First-principles data

compound, space group, case, theory, remark, result, expt.
O2Si, No. 136, temperature: 300, "Boltzmann equation in PET-MAD, on a structure that the potential relaxed and DFT didn't", -, "mean lattice thermal conductivity at 300 K by the Boltzmann equation in a learned potential 74.59 W/(m K); lattice thermal conductivity in its best direction at 300 K by the Boltzmann equation in a learned potential 105.02 W/(m K); lattice thermal conductivity in its worst direction at 300 K by the Boltzmann equation in a learned potential 59.38 W/(m K); ratio of the best direction's lattice thermal conductivity to the worst's at 300 K by the Boltzmann equation in a learned potential 1.77; mean lattice thermal conductivity with one isotope of each element at 300 K by the Boltzmann equation in a learned potential 76.08 W/(m K); mean width of the phonons, as a share of their frequency, at 300 K by the Boltzmann equation in a learned potential 0.51 %", "thermal conductivity = 80 W/(m K) (single crystal, 295 K, time-domain thermoreflectance)"
LuNaO2, No. 141, temperature: 300, "Boltzmann equation in PET-MAD, on a structure that the potential relaxed and DFT didn't", -, "mean lattice thermal conductivity at 300 K by the Boltzmann equation in a learned potential 7.89 W/(m K); lattice thermal conductivity in its best direction at 300 K by the Boltzmann equation in a learned potential 8.29 W/(m K); lattice thermal conductivity in its worst direction at 300 K by the Boltzmann equation in a learned potential 7.10 W/(m K); ratio of the best direction's lattice thermal conductivity to the worst's at 300 K by the Boltzmann equation in a learned potential 1.17; mean lattice thermal conductivity with one isotope of each element at 300 K by the Boltzmann equation in a learned potential 7.90 W/(m K); mean width of the phonons, as a share of their frequency, at 300 K by the Boltzmann equation in a learned potential 3.15 %", -
MgO4Rh2, No. 227, temperature: 300, "Boltzmann equation in PET-MAD, on a structure that the potential relaxed and DFT didn't", -, "mean lattice thermal conductivity at 300 K by the Boltzmann equation in a learned potential 52.47 W/(m K); lattice thermal conductivity in its best direction at 300 K by the Boltzmann equation in a learned potential 52.47 W/(m K); lattice thermal conductivity in its worst direction at 300 K by the Boltzmann equation in a learned potential 52.47 W/(m K); ratio of the best direction's lattice thermal conductivity to the worst's at 300 K by the Boltzmann equation in a learned potential 1.00; mean lattice thermal conductivity with one isotope of each element at 300 K by the Boltzmann equation in a learned potential 52.74 W/(m K); mean width of the phonons, as a share of their frequency, at 300 K by the Boltzmann equation in a learned potential 0.55 %", -
Mg3NiO4, No. 221, temperature: 300, "Boltzmann equation in PET-OMat, on a structure that the potential relaxed and DFT didn't", without scattering by spins, mean lattice thermal conductivity at 300 K by the Boltzmann equation in a learned potential 26.32 W/(m K); lattice thermal conductivity in its best direction at 300 K by the Boltzmann equation in a learned potential 26.32 W/(m K); lattice thermal conductivity in its worst direction at 300 K by the Boltzmann equation in a learned potential 26.32 W/(m K); ratio of the best direction's lattice thermal conductivity to the worst's at 300 K by the Boltzmann equation in a learned potential 1.00; mean lattice thermal conductivity with one isotope of each element at 300 K by the Boltzmann equation in a learned potential 27.53 W/(m K); lattice thermal conductivity along a at 300 K by the Boltzmann equation in a learned potential 26.32 W/(m K), -
BeMgO4Zn2, No. 121, temperature: 300, "Boltzmann equation in PET-MAD, on a structure that the potential relaxed and DFT didn't", -, "mean lattice thermal conductivity at 300 K by the Boltzmann equation in a learned potential 27.80 W/(m K); lattice thermal conductivity in its best direction at 300 K by the Boltzmann equation in a learned potential 29.99 W/(m K); lattice thermal conductivity in its worst direction at 300 K by the Boltzmann equation in a learned potential 23.42 W/(m K); ratio of the best direction's lattice thermal conductivity to the worst's at 300 K by the Boltzmann equation in a learned potential 1.28; mean lattice thermal conductivity with one isotope of each element at 300 K by the Boltzmann equation in a learned potential 30.18 W/(m K); mean width of the phonons, as a share of their frequency, at 300 K by the Boltzmann equation in a learned potential 0.70 %", -
GaN5Sr6, No. 193, temperature: 300, "Boltzmann equation in PET-MAD, on a structure that the potential relaxed and DFT didn't", -, "mean lattice thermal conductivity at 300 K by the Boltzmann equation in a learned potential 3.23 W/(m K); lattice thermal conductivity in its best direction at 300 K by the Boltzmann equation in a learned potential 3.44 W/(m K); lattice thermal conductivity in its worst direction at 300 K by the Boltzmann equation in a learned potential 3.12 W/(m K); ratio of the best direction's lattice thermal conductivity to the worst's at 300 K by the Boltzmann equation in a learned potential 1.10; mean lattice thermal conductivity with one isotope of each element at 300 K by the Boltzmann equation in a learned potential 3.27 W/(m K); mean width of the phonons, as a share of their frequency, at 300 K by the Boltzmann equation in a learned potential 2.93 %", -
Al4GeO8, No. 12, "temperature: 300, grain: 20", "Boltzmann equation in PET-MAD, on a structure that the potential relaxed and DFT didn't", -, "mean lattice thermal conductivity at 300 K by the Boltzmann equation in a learned potential 26.49 W/(m K); lattice thermal conductivity in its best direction at 300 K by the Boltzmann equation in a learned potential 41.27 W/(m K); lattice thermal conductivity in its worst direction at 300 K by the Boltzmann equation in a learned potential 15.60 W/(m K); ratio of the best direction's lattice thermal conductivity to the worst's at 300 K by the Boltzmann equation in a learned potential 2.65; mean lattice thermal conductivity with one isotope of each element at 300 K by the Boltzmann equation in a learned potential 26.87 W/(m K); mean width of the phonons, as a share of their frequency, at 300 K by the Boltzmann equation in a learned potential 0.87 %", -
Ga2O4Zn, No. 227, temperature: 300, "Boltzmann equation in PET-OMat, on a structure that the potential relaxed and DFT didn't", -, "mean lattice thermal conductivity at 300 K by the Boltzmann equation in a learned potential 18.52 W/(m K); lattice thermal conductivity in its best direction at 300 K by the Boltzmann equation in a learned potential 18.52 W/(m K); lattice thermal conductivity in its worst direction at 300 K by the Boltzmann equation in a learned potential 18.52 W/(m K); ratio of the best direction's lattice thermal conductivity to the worst's at 300 K by the Boltzmann equation in a learned potential 1.00; mean lattice thermal conductivity with one isotope of each element at 300 K by the Boltzmann equation in a learned potential 18.79 W/(m K); mean width of the phonons, as a share of their frequency, at 300 K by the Boltzmann equation in a learned potential 1.70 %", "thermal conductivity = 22.1 W/(m K) (spinel, single crystal, 298 K)"
ordered InSb0.875As0.125, No. 216, "temperature: 300, grain: 20", "Boltzmann equation in PET-MAD, on a structure that the potential relaxed and DFT didn't", -, "mean lattice thermal conductivity at 300 K by the Boltzmann equation in a learned potential 12.22 W/(m K); lattice thermal conductivity in its best direction at 300 K by the Boltzmann equation in a learned potential 12.22 W/(m K); lattice thermal conductivity in its worst direction at 300 K by the Boltzmann equation in a learned potential 12.22 W/(m K); ratio of the best direction's lattice thermal conductivity to the worst's at 300 K by the Boltzmann equation in a learned potential 1.00; mean lattice thermal conductivity with one isotope of each element at 300 K by the Boltzmann equation in a learned potential 12.27 W/(m K); mean width of the phonons, as a share of their frequency, at 300 K by the Boltzmann equation in a learned potential 1.00 %", -
ordered Ga0.5Al0.5As, No. 115, temperature: 300, "Boltzmann equation in PET-MAD, on a structure that the potential relaxed and DFT didn't", -, "mean lattice thermal conductivity at 300 K by the Boltzmann equation in a learned potential 39.93 W/(m K); lattice thermal conductivity in its best direction at 300 K by the Boltzmann equation in a learned potential 41.53 W/(m K); lattice thermal conductivity in its worst direction at 300 K by the Boltzmann equation in a learned potential 36.74 W/(m K); ratio of the best direction's lattice thermal conductivity to the worst's at 300 K by the Boltzmann equation in a learned potential 1.13; mean lattice thermal conductivity with one isotope of each element at 300 K by the Boltzmann equation in a learned potential 40.64 W/(m K); mean width of the phonons, as a share of their frequency, at 300 K by the Boltzmann equation in a learned potential 0.40 %", "Ga0.5Al0.5As (alloy, F-43m): thermal conductivity = 11 W/(m K) (alloy)"
TeZn, No. 216, temperature: 300, "Boltzmann equation in PET-MAD, on a structure that the potential relaxed and DFT didn't", -, "mean lattice thermal conductivity at 300 K by the Boltzmann equation in a learned potential 28.28 W/(m K); lattice thermal conductivity in its best direction at 300 K by the Boltzmann equation in a learned potential 28.28 W/(m K); lattice thermal conductivity in its worst direction at 300 K by the Boltzmann equation in a learned potential 28.28 W/(m K); ratio of the best direction's lattice thermal conductivity to the worst's at 300 K by the Boltzmann equation in a learned potential 1.00; mean lattice thermal conductivity with one isotope of each element at 300 K by the Boltzmann equation in a learned potential 29.66 W/(m K); mean width of the phonons, as a share of their frequency, at 300 K by the Boltzmann equation in a learned potential 0.95 %", thermal conductivity = 18 W/(m K) (300 K)
ordered Mg0.5Hg0.5Te, No. 122, temperature: 300, "Boltzmann equation in PET-MAD, on a structure that the potential relaxed and DFT didn't", -, "mean lattice thermal conductivity at 300 K by the Boltzmann equation in a learned potential 1.08 W/(m K); lattice thermal conductivity in its best direction at 300 K by the Boltzmann equation in a learned potential 1.08 W/(m K); lattice thermal conductivity in its worst direction at 300 K by the Boltzmann equation in a learned potential 1.07 W/(m K); ratio of the best direction's lattice thermal conductivity to the worst's at 300 K by the Boltzmann equation in a learned potential 1.01; mean lattice thermal conductivity with one isotope of each element at 300 K by the Boltzmann equation in a learned potential 1.09 W/(m K); mean width of the phonons, as a share of their frequency, at 300 K by the Boltzmann equation in a learned potential 3.20 %", -
Mg2InSbO6, R3, temperature: 300, "Boltzmann equation in PET-MAD, on a structure that the potential relaxed and DFT didn't", -, "mean lattice thermal conductivity at 300 K by the Boltzmann equation in a learned potential 12.48 W/(m K); lattice thermal conductivity in its best direction at 300 K by the Boltzmann equation in a learned potential 12.74 W/(m K); lattice thermal conductivity in its worst direction at 300 K by the Boltzmann equation in a learned potential 12.35 W/(m K); ratio of the best direction's lattice thermal conductivity to the worst's at 300 K by the Boltzmann equation in a learned potential 1.03; mean lattice thermal conductivity with one isotope of each element at 300 K by the Boltzmann equation in a learned potential 12.56 W/(m K); mean width of the phonons, as a share of their frequency, at 300 K by the Boltzmann equation in a learned potential 1.11 %", -
AgCrO4, No. 2, temperature: 300, "Boltzmann equation in PET-OMat, on a structure that the potential relaxed and DFT didn't", without scattering by spins, mean lattice thermal conductivity at 300 K by the Boltzmann equation in a learned potential 1.83 W/(m K); lattice thermal conductivity in its best direction at 300 K by the Boltzmann equation in a learned potential 2.56 W/(m K); lattice thermal conductivity in its worst direction at 300 K by the Boltzmann equation in a learned potential 0.59 W/(m K); ratio of the best direction's lattice thermal conductivity to the worst's at 300 K by the Boltzmann equation in a learned potential 4.31; mean lattice thermal conductivity with one isotope of each element at 300 K by the Boltzmann equation in a learned potential 1.83 W/(m K); lattice thermal conductivity along a at 300 K by the Boltzmann equation in a learned potential 1.32 W/(m K), -
CdInSbTe, No. 160, temperature: 300, "Boltzmann equation in PET-MAD, on a structure that the potential relaxed and DFT didn't", -, "mean lattice thermal conductivity at 300 K by the Boltzmann equation in a learned potential 5.93 W/(m K); lattice thermal conductivity in its best direction at 300 K by the Boltzmann equation in a learned potential 6.05 W/(m K); lattice thermal conductivity in its worst direction at 300 K by the Boltzmann equation in a learned potential 5.67 W/(m K); ratio of the best direction's lattice thermal conductivity to the worst's at 300 K by the Boltzmann equation in a learned potential 1.07; mean lattice thermal conductivity with one isotope of each element at 300 K by the Boltzmann equation in a learned potential 5.99 W/(m K); mean width of the phonons, as a share of their frequency, at 300 K by the Boltzmann equation in a learned potential 1.55 %", -
MgN2Si, No. 33, temperature: 300, "Boltzmann equation in PET-MAD, on a structure that the potential relaxed and DFT didn't", -, "mean lattice thermal conductivity at 300 K by the Boltzmann equation in a learned potential 48.57 W/(m K); lattice thermal conductivity in its best direction at 300 K by the Boltzmann equation in a learned potential 49.89 W/(m K); lattice thermal conductivity in its worst direction at 300 K by the Boltzmann equation in a learned potential 46.32 W/(m K); ratio of the best direction's lattice thermal conductivity to the worst's at 300 K by the Boltzmann equation in a learned potential 1.08; mean lattice thermal conductivity with one isotope of each element at 300 K by the Boltzmann equation in a learned potential 50.63 W/(m K); mean width of the phonons, as a share of their frequency, at 300 K by the Boltzmann equation in a learned potential 0.46 %", -
CaCd3O4, No. 44, temperature: 300, "Boltzmann equation in PET-MAD, on a structure that the potential relaxed and DFT didn't", -, "mean lattice thermal conductivity at 300 K by the Boltzmann equation in a learned potential 12.38 W/(m K); lattice thermal conductivity in its best direction at 300 K by the Boltzmann equation in a learned potential 18.77 W/(m K); lattice thermal conductivity in its worst direction at 300 K by the Boltzmann equation in a learned potential 7.69 W/(m K); ratio of the best direction's lattice thermal conductivity to the worst's at 300 K by the Boltzmann equation in a learned potential 2.44; mean lattice thermal conductivity with one isotope of each element at 300 K by the Boltzmann equation in a learned potential 12.59 W/(m K); mean width of the phonons, as a share of their frequency, at 300 K by the Boltzmann equation in a learned potential 2.58 %", -
BeHg2Te3, No. 36, temperature: 300, "Boltzmann equation in PET-MAD, on a structure that the potential relaxed and DFT didn't", -, "mean lattice thermal conductivity at 300 K by the Boltzmann equation in a learned potential 0.974 W/(m K); lattice thermal conductivity in its best direction at 300 K by the Boltzmann equation in a learned potential 1.14 W/(m K); lattice thermal conductivity in its worst direction at 300 K by the Boltzmann equation in a learned potential 0.70 W/(m K); ratio of the best direction's lattice thermal conductivity to the worst's at 300 K by the Boltzmann equation in a learned potential 1.63; mean lattice thermal conductivity with one isotope of each element at 300 K by the Boltzmann equation in a learned potential 0.98 W/(m K); mean width of the phonons, as a share of their frequency, at 300 K by the Boltzmann equation in a learned potential 3.69 %", -
AlInO3, No. 194, temperature: 300, "Boltzmann equation in PET-MAD, on a structure that the potential relaxed and DFT didn't", -, "mean lattice thermal conductivity at 300 K by the Boltzmann equation in a learned potential 28.96 W/(m K); lattice thermal conductivity in its best direction at 300 K by the Boltzmann equation in a learned potential 31.61 W/(m K); lattice thermal conductivity in its worst direction at 300 K by the Boltzmann equation in a learned potential 23.66 W/(m K); ratio of the best direction's lattice thermal conductivity to the worst's at 300 K by the Boltzmann equation in a learned potential 1.34; mean lattice thermal conductivity with one isotope of each element at 300 K by the Boltzmann equation in a learned potential 29.04 W/(m K); mean width of the phonons, as a share of their frequency, at 300 K by the Boltzmann equation in a learned potential 1.00 %", -
half-Heusler NbRuSb, -, temperature: 300, "Boltzmann equation in PET-MAD, on a structure that the potential relaxed and DFT didn't", -, "mean lattice thermal conductivity at 300 K by the Boltzmann equation in a learned potential 17.11 W/(m K); lattice thermal conductivity in its best direction at 300 K by the Boltzmann equation in a learned potential 17.11 W/(m K); lattice thermal conductivity in its worst direction at 300 K by the Boltzmann equation in a learned potential 17.11 W/(m K); ratio of the best direction's lattice thermal conductivity to the worst's at 300 K by the Boltzmann equation in a learned potential 1.00; mean lattice thermal conductivity with one isotope of each element at 300 K by the Boltzmann equation in a learned potential 17.50 W/(m K); mean width of the phonons, as a share of their frequency, at 300 K by the Boltzmann equation in a learned potential 0.50 %", -
Bi6NpO12, No. 148, "temperature: 300, grain: 50", "Boltzmann equation in PET-OMat, on a structure that the potential relaxed and DFT didn't", without scattering by spins, mean lattice thermal conductivity at 300 K by the Boltzmann equation in a learned potential 1.36 W/(m K); lattice thermal conductivity in its best direction at 300 K by the Boltzmann equation in a learned potential 1.66 W/(m K); lattice thermal conductivity in its worst direction at 300 K by the Boltzmann equation in a learned potential 1.21 W/(m K); ratio of the best direction's lattice thermal conductivity to the worst's at 300 K by the Boltzmann equation in a learned potential 1.37; mean lattice thermal conductivity with one isotope of each element at 300 K by the Boltzmann equation in a learned potential 1.36 W/(m K); lattice thermal conductivity along a at 300 K by the Boltzmann equation in a learned potential 1.21 W/(m K), -
NSY2, No. 166, temperature: 300, "Boltzmann equation in PET-MAD, on a structure that the potential relaxed and DFT didn't", "without scattering by electrons; metallic, and in good metals electrons carry most of the heat; the lattice part leaves out scattering by electrons, so may be too high", mean lattice thermal conductivity at 300 K by the Boltzmann equation in a learned potential 13.27 W/(m K); lattice thermal conductivity in its best direction at 300 K by the Boltzmann equation in a learned potential 13.85 W/(m K); lattice thermal conductivity in its worst direction at 300 K by the Boltzmann equation in a learned potential 12.09 W/(m K); ratio of the best direction's lattice thermal conductivity to the worst's at 300 K by the Boltzmann equation in a learned potential 1.15; mean lattice thermal conductivity with one isotope of each element at 300 K by the Boltzmann equation in a learned potential 13.32 W/(m K); lattice thermal conductivity along a at 300 K by the Boltzmann equation in a learned potential 13.85 W/(m K), -
ordered Hg0.2Cd0.8S, No. 160, temperature: 300, "Boltzmann equation in PET-MAD, on a structure that the potential relaxed and DFT didn't", -, "mean lattice thermal conductivity at 300 K by the Boltzmann equation in a learned potential 2.44 W/(m K); lattice thermal conductivity in its best direction at 300 K by the Boltzmann equation in a learned potential 2.97 W/(m K); lattice thermal conductivity in its worst direction at 300 K by the Boltzmann equation in a learned potential 1.39 W/(m K); ratio of the best direction's lattice thermal conductivity to the worst's at 300 K by the Boltzmann equation in a learned potential 2.14; mean lattice thermal conductivity with one isotope of each element at 300 K by the Boltzmann equation in a learned potential 2.49 W/(m K); mean width of the phonons, as a share of their frequency, at 300 K by the Boltzmann equation in a learned potential 2.69 %", -
AlCr3Mg2S8, No. 166, temperature: 300, "Boltzmann equation in PET-OMat, on a structure that the potential relaxed and DFT didn't", without scattering by spins, mean lattice thermal conductivity at 300 K by the Boltzmann equation in a learned potential 13.52 W/(m K); lattice thermal conductivity in its best direction at 300 K by the Boltzmann equation in a learned potential 13.56 W/(m K); lattice thermal conductivity in its worst direction at 300 K by the Boltzmann equation in a learned potential 13.50 W/(m K); ratio of the best direction's lattice thermal conductivity to the worst's at 300 K by the Boltzmann equation in a learned potential 1.00; mean lattice thermal conductivity with one isotope of each element at 300 K by the Boltzmann equation in a learned potential 13.69 W/(m K); lattice thermal conductivity along a at 300 K by the Boltzmann equation in a learned potential 13.50 W/(m K), -